Experimentally, ScS (Fm-3m) has a resistivity of 20 μΩ cm (300 K). Within phonons alone in r2SCAN, at 300 K, rock-salt ScS in Fm-3m is found to have an electronic mean free path ℓ at T = 300 K from r²SCAN, with any spin–orbit coupling correction included of 2.8 nm and a ρ_ph(300 K) of 31.75 μΩ cm.

irarsite (IrAsS) in P213, #198 (temperature: 300) was studied in HSE06, where its component of the lattice thermal conductivity tensor along c at 300 K (DFT-HSE06, BTE) equals 46.35 W m⁻¹ K⁻¹.

Zr2H in Pn-3m, #224 was studied in PBEsol, where its E_form equals -0.3 eV atom⁻¹.

α-AgSbS2 in C2/c, #15 was studied in r2SCAN, where its ε_∞ (r2SCAN) equals 9.25.